Simulation summary

L12 ZrRh3 (space group Pm-3m) by OFR2 => elastic modulus C33 352 GPa, elastic modulus C44 155 GPa, elastic modulus C66 155 GPa
YCu2 (space group Imma) by vdW-DF3-opt2 => elastic modulus C33 130 GPa, elastic modulus C44 17.7 GPa, elastic modulus C66 18.2 GPa
CoP2 (cobalt diphosphide) (space group P2_1/c, #14), on the r2SCAN structure by HSE => computed Eg 0.77 eV [expt.: band gap = 0.34 eV (powder, temperature dependence of resistivity)]
rock-salt barium oxide by GGA-PBE => enthalpy of formation -2.52 eV atom⁻¹ [expt.: formation enthalpy = -133 kcal/mol (291 K)]